LiClO4 (space group Pnma) was studied in r²SCAN+D4, where its lattice constant a equals 8.623 Å, its lattice constant b equals 6.710 Å and its lattice constant c equals 4.791 Å. Experiment gives it a = 8.645, b = 6.851, c = 4.825 Å (173 K, diffraction, on the paper's own axes).

Within PBE+D3, kosmochlor (NaCrSi2O6) (remark: in its own antiferromagnetic order) is found to have a net moment of 0.0 μB/atom.

Within AM05, Ag2In2GeSe6 (space group Cc, monoclinic) is found to have a calculated least direct gap of 0.38 eV. In experiments on it, the optical gap is 1.59 eV (single crystal, 200 K).

Within HSEsol, Be2(BO3)(OH) (space group Pbca, orthorhombic) is found to have a lattice constant a of 4.397 Å, a lattice constant b of 9.726 Å and a lattice constant c of 12.044 Å. Experiment gives it a = 4.436, b = 9.654, c = 12.347 Å (diffraction, on the paper's own axes).

LuNi (space group Pnma, orthorhombic) was studied in r²SCAN+D4, where its lattice constant a equals 6.890 Å, its lattice constant b equals 4.008 Å and its lattice constant c equals 5.294 Å.

Within HSE06+D3, Ca2MgSi2O7 (space group P-421m, tetragonal) is found to have a volume of 12 Å³/atom. When Ca2MgSi2O7 (P-421m) is measured, the volume is 12.81 Å³/atom (300 K, diffraction).

Within AM05, spinel CdFe2O4 (space group Fd-3m) is found to have a lattice constant a of 8.654 Å. Experiment gives it a = 8.69 Å (cF56).

Within BEEF-vdW, K3SbS4 (space group Cmc21) (remark: without LO-TO splitting) is found to have a top optical phonon of 358 cm-1. As measured, it has a highest zone-centre phonon of 390 cm⁻¹ (powder, Raman).